DFT results

PBEsol+D3(BJ) predicts that fcc argon (No. 225) has an atomic volume of 38.9 Å³/atom.

r²SCAN predicts that RbTaO3 (rubidium tantalate) (No. 221) (in the KTaO3 lattice) has a calculated smallest valence-to-conduction band gap at the same k-point of 3.053 eV.

vdW-DF2 gives NaAlSiSe4 (No. 82) an atomic volume of 29.2 Å³/atom.

PBEsol+DMFT gives Sc4RhCu3 (No. 123) a largest long-lived d-shell local moment in the paramagnetic state of 0.061 Bohr magnetons, a maximum equal-time d-shell moment of 1.179 Bohr magnetons and a quasiparticle mass enhancement factor m*/mb of 1.017.

GGA-PBEsol predicts that PuAl (No. 123) has an atomic volume of 19.9 Å³/atom.

HISS predicts that TaCo2 (No. 227) (+0.75% biaxial strain parallel to (001)) has an electronic density of states near the Fermi level (within about 0.2 eV) of 0.645 states/eV per atom, a spin polarization around the Fermi energy of -7.40 % and a maximum atom-resolved spin moment of 1.807 Bohr magnetons.

r²SCAN predicts that Na2LiCa6N3Se3 (No. 12) (+1.5% biaxial strain parallel to (100)) has an energy relative to the unstrained structure of 3.559 meV per atom and a mean biaxial stress (tension positive) of 1.964 GPa.

DFT-LDA gives Ni4InSn2Sb (I4/mmm) an electronic density of states near the Fermi level (within about 0.2 eV) of 0.628 states/eV per atom.

optB88-vdW gives BaHOBr (No. 186) a GH of 8.41 GPa, a Hill Young's modulus EH of 23.24 GPa, an elastic stiffness constant C11 of 50.76 GPa, an elastic stiffness constant C12 of 30.26 GPa and an elastic stiffness constant C13 of 17.79 GPa.

HSE gives LiAlW2O8 (P-3m1) a ρ_calc of 5.644 g/cc, a ⟨dNN⟩ of 1.821 Å, a lattice parameter a of 5.590 Å, a length of lattice vector c of 5.757 Å and a mean bond length between the Li site and its 20 nearest neighbours of 2.996 Å.

r²SCAN predicts that Cd3Hg2ZnTe6 (No. 8) (+3% biaxial strain parallel to (001)) has a calculated Eg of 0.34 eV.

RPA@r2SCAN gives PdCu2Si (No. 123) a ΔHf of -0.19 eV atom⁻¹.

When Sn (Fd-3m) is measured, the volume is 34.19 Å³/atom (diffraction). CHGNet 0.3.0 (machine-learned potential) predicts that α-Sn (Fd-3m) has an atomic volume of 36.9 Å³/atom.

r²SCAN predicts that Re3Si (No. 223) has a ρ_calc of 17.20 g/cc, a ⟨dNN⟩ of 2.491 Å, a lattice parameter a of 4.839 Å and a mean bond length between the Re site and its 14 nearest neighbours of 2.812 Å.

MACE-MPA-0 (machine-learned potential) predicts that ZrFeSi (No. 129) (remark: doubtful: it relaxed to a cell whose proportions differ from the given one's by over 8%) has a ΔHf of -0.75 eV atom⁻¹.

HSE gives NaSr3Pd (No. 107) a frequency of the lowest Γ-point optical mode (negative values denote imaginary frequencies) of 57.38 cm⁻¹.

GGA-PBEsol gives FeAuBi4 (No. 10) a ρ_calc of 11.89 g/cc, a ⟨dNN⟩ of 2.673 Å, a lattice parameter a of 6.051 Å, a lattice parameter b of 3.622 Å, a length of lattice vector c of 6.939 Å and a cell angle beta (conventional cell) of 90.32 deg.

HSE predicts that HgInPS (No. 160) (in the HgInPSe lattice) has a calculated smallest valence-to-conduction band gap at the same k-point of 0.678 eV.

GGA-PBEsol predicts that UFe2P2 (No. 129) has a ρ_calc of 10.40 g/cc, a ⟨dNN⟩ of 2.348 Å, a lattice parameter a of 3.863 Å and a Fe-site bond distance averaged over the first neighbor shell of 2.224 Å.

GGA-PBEsol gives MnCo7 (No. 225) an electronic density of states near the Fermi level (within about 0.2 eV) of 1.456 states/eV per atom, a spin polarization around the Fermi energy of -18.52 % and a maximum atom-resolved spin moment of 1.876 Bohr magnetons.

r²SCAN predicts that Co2AgCu2 (No. 166) (remark: doubtful: it includes the strain energy of another functional's geometry) has a ΔHf of 0.27 eV atom⁻¹.

optB88-vdW+U predicts that Mg4CeNdSi4 (No. 139) has a net magnetization of 0.27 Bohr magnetons per atom.

r²SCAN predicts that SrCuIn3 (No. 107) has a lattice parameter a of 4.578 Å, a length of lattice vector c of 11.87 Å, a ρ_calc of 6.619 g/cc and a ⟨dNN⟩ of 2.793 Å.

PET-OMat-S (machine-learned potential) gives Cd2Ge3 (C2/m) an atomic volume of 21.8 Å³/atom.

HSEsol predicts that Rb2O8IBr (No. 119) (external pressure of 7.5 GPa) has a calculated Eg of 4.62 eV.

PBEsol+D3(BJ) predicts that Cs4Rb2SbP (No. 187) has a ΔHf of -0.35 eV atom⁻¹.

r²SCAN gives Cu5Pt7 (No. 156) an electronic density of states near the Fermi level (within about 0.4 eV) of 0.747 states/eV per atom.

SevenNet-0 (machine-learned potential) predicts that LiBa4Ta3O12 (No. 229) has a longitudinal sound speed in the polycrystalline material of 5.570 km s⁻¹, a transverse elastic wave velocity in the polycrystal of 3.235 km s⁻¹ and a Debye temperature ΘD from the average sound velocity of 439.9 K.

Experiment gives Ag2GeS3 (Cmc21) a band gap of 1.98 eV (optical absorption edge). HSE gives Ag2GeS3 (No. 9) a calculated Eg of 1.36 eV.

When FePt (P4/mmm) at ambient pressure is measured, the volume is 13.70 Å³/atom (diffraction). MEAM (force field) predicts that L10 FePt (P4/mmm) (at 8 GPa) has an atomic volume of 12.9 Å³/atom.

WC predicts that BaLa5S8 (No. 82) has an electronic density of states near the Fermi level (within about 0.4 eV) of 0.603 states/eV per atom.

GGA-PBEsol predicts that FePt4Ni4 (No. 139) (-2.4% axial strain in the [100] direction) has an atomic volume of 12.5 Å³/atom.